Calculated properties

PBEsol run on SnHgAg2S4 [I-42m] finished: G_VRH = 15.34 GPa, VRH-averaged elastic modulus E = 42.52 GPa, elastic stiffness c11 = 72.60 GPa, elastic stiffness c12 = 56.16 GPa, elastic stiffness c13 = 56.22 GPa, elastic stiffness c33 = 75.18 GPa
LDA run on rhombohedral barium bismuth oxide [R-3], uniaxial [0001] strain of +1.6% finished: cell volume per atom = 16 A^3/atom [measured: unstrained BaBiO3 (R-3): volume 16.58 Å³/atom (diffraction)]
r2SCAN-L run on NbZr3C2N2 [P-6m2] finished: density of states N(E) averaged over approximately E_F ± 0.2 eV = 0.376 states/eV per atom
vdW-DF-cx run on CuIrMg4 [I422], P = 2.5 GPa finished: cell volume per atom = 18 A^3/atom
TPSS run on CdAgSr2 [Amm2], in the Sr2AgZn lattice finished: density of states N(E) averaged over approximately E_F ± 0.2 eV = 0.675 states/eV per atom, mean Fermi speed = 4.313 10⁵ m/s
WC run on Cu2SiO4 [I-42d], +1.6% biaxial strain in (001), no Poisson relaxation finished: calculated energy band gap = 0.0 eV
LDA run on Bi2Zn2Sr [P-3m1] finished: lowest zone-centre optic mode frequency (negative when imaginary) = 25.00 cm⁻¹
LDA run on Sb4Te3 [R-3m], P = 1.5 GPa finished: calculated energy band gap = 0.0 eV
HSEsol run on Zn3CdO4 [R3m], in the MgZn3O4 lattice finished: calculated energy band gap = 1.6 eV [measured: Zn3CdO4 (alloy, P63mc): band gap 2.46 eV (film, near-band-edge luminescence)]
PBEsol+DMFT run on NiTeSe4 [P-1], in the PtTeSe4 lattice finished: maximum PM-phase persistent d-shell moment = 0.166 Bohr magnetons, instantaneous d-shell moment (maximum over sites) = 1.112 Bohr magnetons, mass enhancement factor = 1.129
PBEsol run on MnCu2Ba2O2Se2 [I4/mmm] finished: cell volume per atom = 18 A^3/atom
r2SCAN run on AlGaPd2Mg4 [P-6m2] finished: density of states N(E) averaged over approximately E_F ± 0.2 eV = 0.293 states/eV per atom
DD-RSH-CAM run on HfSSe [P3m1] finished: calculated smallest direct gap = 1.896 eV
PET-MAD-S 1.6 (machine-learned potential) run on Sc3As2S [Immm], under biaxial strain of -2% in the (100) plane (remark: without LO-TO splitting) finished: ω_max(Γ) = 296 cm⁻¹
GAM run on SnGeO4 [I41md] (remark: doubtful: it includes the strain energy of another functional's geometry) finished: mixing energy relative to GeO2 and SnO2 in the P42/mnm structure = 43.42 meV atom⁻¹
LAK run on CuIrCa [Imma] finished: density of states N(E) averaged over approximately E_F ± 0.2 eV = 0.746 states/eV per atom
LDA run on K6O2S [P-31m] finished: E_form = -1.2 eV atom⁻¹
HSEsol run on gallium monophosphide (GaP) [Pa-3], in the GaAs lattice finished: calculated energy band gap = 0.5 eV [measured: unstrained GaP (phase not stated): band gap 2.2 eV (indirect (apparently), absorption edge, optical absorption)]
HISS run on Al5W [R32], uniaxial [1-100] strain of +2.4% finished: calculated energy band gap = 0.0 eV
r2SCANh+SOC run on AlIn4AsSb4 [R3m] (remark: doubtful: the gap is so narrow that the bands may be crossed or inverted) finished: calculated energy band gap = 0.1 eV
rVV10 run on Mo3SSe4Te [Cm], under biaxial strain of -1.2% in the (100) plane finished: cell volume per atom = 22 A^3/atom
PET-OMat-S (machine-learned potential) run on cesium strontium iodide (CsSrI3) [Cmcm] finished: lowest zone-centre optic mode frequency (negative when imaginary) = 22.76 cm⁻¹
PET-OMat-S+D3(BJ) (machine-learned potential) run on Ba2Ca2IBr7 [Cm], on the lattice of Sr2Ca2IBr7 finished: lowest zone-centre optic mode frequency (negative when imaginary) = 18.54 cm⁻¹
HSE06 run on Pb2Ge2STe3 [R3m], under biaxial strain of +3.6% in the (0001) plane finished: lowest zone-centre optic mode frequency (negative when imaginary) = -50.29 cm⁻¹
evGW0@r2SCAN run on CsRbSnBrCl3I2 [C2] finished: calculated energy band gap = 4.1 eV
HSE06 run on B3As2Sb [Imm2], uniaxial [010] strain of -1.5% finished: calculated smallest direct gap = 2.105 eV
r2SCAN run on CdAs2 [I4122] finished: cell volume per atom = 25 A^3/atom
r2SCAN run on AlKSe2 [I-42d] finished: static dielectric constant ε_0 = 9
r2SCAN run on RbCsSeF6 [P3m1] (remark: without LO-TO splitting) finished: ω_max(Γ) = 531 cm⁻¹
PBEsol+DMFT run on MnSrGe [P4/nmm] finished: calculated energy band gap = 0.0 eV
LDA run on Ga4SnSb2Te [I-42m] (remark: without LO-TO splitting) finished: ω_max(Γ) = 241 cm⁻¹
SevenNet-l3i5 (machine-learned potential) run on WNi3 [Pm-3n] finished: lowest zone-centre optic mode frequency (negative when imaginary) = 18.75 cm⁻¹